First-principles data

Pd3In in Pmm2, on the lattice of Pd3Ag | hybrid DFT (HSE06) | theoretical band gap: 0.00 eV
chalcopyrite-type CuPN2, +2.4% uniaxial strain along [001], other dimensions held | TPSS | theoretical band gap: 1.88 eV
NaInSeTe in R3m | SCAN0 | theoretical band gap: 2.16 eV
CoSbS (cobalt sulfoantimonide) in Pmn21, on the lattice of CoAsS | HSE12s (remark: doubtful) | theoretical band gap: 0.81 eV; vs experiment: unstrained CoSbS (Pbca): band gap 0.62 eV (single crystal, 10 K, absorption edge in optical conductivity)